Computed values

Measurements on WO3 (P21/c) find a volume of 13.24 Å³/atom (diffraction). cubic WO3 was studied in PBEsol, where its volume equals 13.7 Å³/atom. As measured, unstrained AgGaTe2 (I-42d) has a band gap of 1.36 eV. Within DD-r2SCANH, AgGaTe2 [I-42d] (-1.5% biaxial strain in the (110) plane) is found to have a calculated minimum direct band gap of 1.340 eV.